{"formula": "CGeSi6", "sg": "P-42m", "xc": "r²SCAN", "DOS within ~0.2 eV of E_F [states/eV per atom]": 0.033}
{"formula": "HfN2Y", "sg": "R-3m", "xc": "HSE", "E_form [eV per atom]": -1.86}
{"formula": "AuBa4Zn", "sg": "P4/mmm", "xc": "vdW-DF3-opt1", "E_form [eV per atom]": -0.26}
{"formula": "CdSeTeZn", "sg": "I212121", "case": "at 2 GPa", "xc": "HSE", "remark": "without LO-TO splitting", "highest-frequency Γ mode without LO–TO splitting [cm⁻¹]": 207}
{"formula": "RaSrBr4", "sg": "R-3m", "case": "+1% biaxial strain in the (0001) plane", "xc": "r²SCAN", "frequency of the lowest Γ-point optical mode (negative values denote imaginary frequencies) [cm⁻¹]": 42.39, "direction-averaged optical dielectric constant": 3.039, "zero-frequency electronic refractive index (directional average)": 1.743, "Δn (n_e − n_o)": -0.001}
{"formula": "AgCu2I4", "sg": "I-4", "xc": "PET-OMat-S (machine-learned potential)", "remark": "without LO-TO splitting", "highest-frequency Γ mode without LO–TO splitting [cm⁻¹]": 153}
{"formula": "YGaCO", "sg": "R-3m", "xc": "SevenNet-l3i5+D3(BJ) (machine-learned potential)", "remark": "without LO-TO splitting", "highest-frequency Γ mode without LO–TO splitting [cm⁻¹]": 603}
{"formula": "CsRbPb2F6", "sg": "Pm", "xc": "HSE", "calculated E_g [eV]": 5.30}
{"formula": "ceria (CeO2)", "sg": "Fm-3m", "case": "+1.5% uniaxial strain along [001]", "xc": "GGA-PBEsol", "volume per atom [Å³/atom]": 13.2, "experiment": "unstrained CeO2 (Fm-3m): volume = 13.20 Å³/atom (diffraction)"}
{"formula": "bismuth oxyselenide", "sg": "I4/mmm", "xc": "r²SCAN", "C44 [GPa]": 8.88, "Voigt-Reuss-Hill Poisson ratio ν_VRH": 0.361, "longitudinal acoustic velocity (polycrystalline average) [km s⁻¹]": 3.605, "transverse sound velocity v_t of the polycrystalline aggregate [km s⁻¹]": 1.683, "elastic Debye temperature θ_D [K]": 212.7, "experiment": "Poisson's ratio = 0.36, longitudinal speed of sound = 3541 m/s, transverse speed of sound = 1637 m/s"}
{"formula": "HfMo3Nb6Zr2", "sg": "Cmmm", "xc": "HSE", "volume per atom [Å³/atom]": 18.4}
{"formula": "MgZn2Se2Te", "sg": "P3m1", "xc": "HSE12s", "calculated E_g [eV]": 1.52}